Computed values

r2SCAN+rVV10 run on In2Te (P4/nmm), (001) face finished: surface energy = 0.35 J/m2
r2SCANh run on CdSnGeP2Cl2 (P3m1) finished: computed least direct gap = 1.54 eV, density = 3.98 g/cm³, energy above competing phases = 60 meV/atom
r²SCAN run on Mn2Al3Ge (C2), (10-1) face finished: surface energy = 1.15 J/m2
r²SCAN run on monoclinic AlNbO4 finished: share of the positive part of the expansion at 300 K that modes with a negative Grüneisen parameter cancel, by r2SCAN = 13 %, mean linear thermal expansion at 300 K in the full quasi-harmonic approximation by r2SCAN = 3.5 10⁻⁶/K
HSE run on CuBe2BSe4 (I-42m) finished: computed least direct gap = 3.06 eV, computed band gap with spin-orbit coupling = 2.96 eV, density = 4.98 g/cm³, energy above competing phases = 4 meV/atom
r2SCAN+U run on LiNbO3-type MgGeO3 finished: net moment = 0.00 μB/atom
r2SCAN+rVV10 run on La2BiTe3 (P-4m2), (001) surface finished: surface energy = 0.52 J/m2
r2SCAN, of the electrons alone, at long wavelengths run on MnSi4P5 (P1) finished: birefringence = 0.512, refractive index = 4.304
HSE run on Ca9Sn3Si4O16I8 (P1) finished: computed least direct gap = 4.15 eV, computed band gap with spin-orbit coupling = 3.95 eV
r²SCAN run on ZrSi2-type HfSi2 finished: bulk modulus = 136 GPa
GGA-PBEsol run on MoBeSi (Fdd2) finished: bulk modulus = 198 GPa
r2SCAN+U run on MgNiO2 (P42/mmc) finished: free path beyond which half of the heat is carried at 300 K by the Boltzmann equation in r2SCAN+U = 388.2 nm, share of the heat-carrying phonons' scattering that is by four-phonon collisions at 300 K by the Boltzmann equation in r2SCAN+U = 4.1 %
r²SCAN run on Co3CuAl4Si2 (P-3m1) finished: shear modulus = 104 GPa, Young's modulus = 259 GPa
r²SCAN run on BaTa3Nb5O14 (Pmc21) finished: energy of formation = -2.84 eV/atom
r2SCAN+U run on V2O5 (P4/n) finished: static permittivity = 28.9; vs measured: V2O5 (Pmmn): static permittivity 13.84
r²SCAN run on cubic Laves phase HfMo2 finished: volume = 17.9 Å³/atom; vs measured: volume 17.97 Å³/atom (diffraction)
r²SCAN run on AuIn2 (R-3m) finished: energy of formation = -0.19 eV/atom; vs measured: AuIn2 (Fm-3m): formation enthalpy -18 kcal/mol, or -0.26 eV/atom (298.15 K)
HSE run on AcTaO4 (P21/c) finished: computed band gap = 5.59 eV
r²SCAN run on TiSnO3 (I4) finished: density = 4.88 g/cm³, energy above competing phases = 44 meV/atom, cohesive energy = 5.81 eV/atom
r²SCAN run on Ba3MoN3 (P63/m), species: O2 finished: energy given off on taking up O2 = 11.16 eV per molecule, mass that the first step takes up as O2 = 1.1 %
Boltzmann equation in r2SCAN run on ZnGa2GeN4 (I-42m), temperature: 300 finished: mean lattice thermal conductivity in r2SCAN at 300 K = 88.5 W/(m K), lattice thermal conductivity in its worst direction at 300 K by the Boltzmann equation in r2SCAN = 86.88 W/(m K), ratio of the best direction's lattice thermal conductivity to the worst's at 300 K by the Boltzmann equation in r2SCAN = 1.06, mean width of the phonons, as a share of their frequency, at 300 K by the Boltzmann equation in r2SCAN = 0.40 %, share of the lattice thermal conductivity that is tunnelling between modes at 300 K by the Boltzmann equation in r2SCAN = 0.00 %
r²SCAN run on Fe7Ru2Si9 (P-3m1) finished: shear modulus = 125 GPa, Young's modulus = 325 GPa
HSE run on RuSeS (P213) finished: net moment = 0.00 μB/atom
the bands' velocities (r2SCAN, with PBEsol's spin-orbit correction) run on LuPd2Ag2 (Cmmm), spin-orbit: if heavy finished: plasma energy in r2SCAN, with any correction for spin-orbit coupling = 3.92 eV